[PBE] CaSb2 [Cmcm], (100) surface, 11.4 Å film (remark: doubtful: it includes the strain energy of another functional's geometry): E_surf = 0.6 J m⁻²
[HSE06@PBE] ferroelectric LN(11-20) surface [R3c], 5.1 Å film: ionization potential (IP) = 7.5 eV
[EAM (force field)] NiPtCu6 [P-6m2]: V/N = 12 A^3/atom
[PBE] SnZnCdO4 [Pmc2_1]: V/N = 13 A^3/atom
[PBE] ZrSi7C8 [P3m1] (remark: doubtful: the cell and its end members may not have kept one structure): ΔE_mix vs. P63mc SiC and P63mc ZrC = 157.3 meV atom⁻¹
[PBEsol] Cd2Hg2ZnS5 [Imm2], (100) surface, 8.1 Å film: ionization potential (IP) = 5.7 eV
[optB88-vdW] MoWTe4 [Cm], nanosheet, 2 layers (remark: doubtful): electron affinity = 3.1 eV
[rev-vdW-DF2] Ge4S2SeTe [Pm], P substituting for S (site 2 of 2), 12.5% P: a = 4.407 Å, b = 3.834 Å, c-axis lattice parameter = 11.10 Å, mean dopant-site bond length (CN = 3) = 2.447 Å, volume change per atom = -0.446 %
[optB86b-vdW] TiMoTe4, Bi substituting for Ti in a sheet, 16.7% Bi: electronic density of states near the Fermi level (within about 0.4 eV) = 0.657 states/eV per atom
[PBE] Sb3Ga3P2As4 [Cm]: E_form = -0.1 eV/atom
[PBEsol] W2MoO9 [Cmmm]: V/N = 15 A^3/atom
[MS2] gold, slab model of the (111) surface, about 7 Å thick: electronic density of states near the Fermi level (within about 0.2 eV) = 0.314 states/eV per atom
[PBE] ZnSnSb2 [I-42d], (110) surface, 4.5 Å film: nearest-neighbor distance averaged over all atoms = 2.700 Å, slab thickness between the outermost nuclei = 3.031 Å, shortest nearest-neighbor distance = 2.633 Å
[WC] Fe2PtNi3 [P4/mmm], (110) surface, 5.4 Å film: electronic density of states near the Fermi level (within about 0.2 eV) = 1.214 states/eV per atom, spin polarization P close to the Fermi level = -50.31 %, maximum site-projected spin moment = 3.089 μ_B
[EAM (force field)] B2 AlNi [Pm-3m], (110) surface, 22.5 Å film: E_surf = 1.9 J m⁻²
[PBEsol] Al4Ni3 [C2/m]: shortest nearest-neighbor distance = 2.375 Å
[PBE] GaAlIn3ScN6 [Cm]: V/N = 14 A^3/atom
[MACE-MPA-0+D3(BJ) (machine-learned potential)] SnGeS4 [I4_1/a], aluminum-on-germanium substitution, 1 in 10: substitutional energy = -1.4 eV
[PBE] Cr2W2CN [P4mm], neutral carbon on the nitrogen site, 24-atom cell, from the pure elements: defect formation enthalpy ΔH_f = 0.4 eV
[AM05] hafnium titanate [Pc], neutral oxygen monovacancy (next to 2 Hf and 2 Ti), 24-atom cell, from the pure elements (remark: doubtful: it includes the strain energy of another functional's geometry): defect formation enthalpy ΔH_f = 5.7 eV
[revTPSS] NiFeO2 [P4/mmm] (remark: doubtful): electronic density of states near the Fermi level (within about 0.4 eV) = 0.660 states/eV per atom, spin polarization P close to the Fermi level = -93.62 %
[PBE] potassium niobium oxide [Pm-3m]: V/N = 13 A^3/atom; vs measured: KNbO3 (P4mm): volume = 12.98 Å³/atom (diffraction)
[PBE+D3(BJ)] magnesium tin nitride(11-20) surface [R3m], 3.4 Å film: electron affinity = 4.1 eV
[PBE] alpha-quartz silicon dioxide(0001) surface [P3_221], 11.0 Å film: nearest-neighbor distance averaged over all atoms = 1.603 Å, slab thickness between the outermost nuclei = 10.28 Å, shortest nearest-neighbor distance = 1.527 Å
[LDA] CuAuO [Cmme], lead-on-gold substitution, 1 in 8: substitutional energy = -0.8 eV
[PBEsol] Sc3C2F [P-3m1], neutral Sc vacancy (6-fold site), 24-atom cell (remark: doubtful: the moment doesn't fit the electron count, so bands are partly filled on this k-mesh): net spin magnetization integrated over the cell = 2.64 μ_B, maximum site-projected spin moment = 0.264 μ_B
[PBE] SnTiSr2O6 [Fm-3m] (remark: doubtful: it includes the strain energy of another functional's geometry): E_form = -2.6 eV/atom
[PBEsol] Al5In3Ga4Te2Se10, sheet: nearest-neighbor distance averaged over all atoms = 2.495 Å, thickness between the outermost atoms = 5.339 Å, a = 7.697 Å, b = 10.17 Å, average distance from In to its 4 nearest neighbors = 2.655 Å, average distance from Al to its 4 nearest neighbors = 2.510 Å
[PET-MAD-S 1.6 (machine-learned potential)] Pb3Si2C3, neutral C vacancy (site 2 of 3) in a sheet, 32-atom cell, from the pure elements: defect formation enthalpy ΔH_f = -2.4 eV
[SevenNet-0+D3(BJ) (machine-learned potential)] Janus SnSSe [P3m1], nanosheet, 4 layers: energy of cleavage = 0.3 J m⁻²
[LAK] SnZrS4 [C2/m], nanosheet, 2 layers: electron affinity = 6.2 eV
[PBEsol] KNdTe2 [R-3m], (11-20) surface, 4.6 Å film: E_surf = 0.4 J m⁻²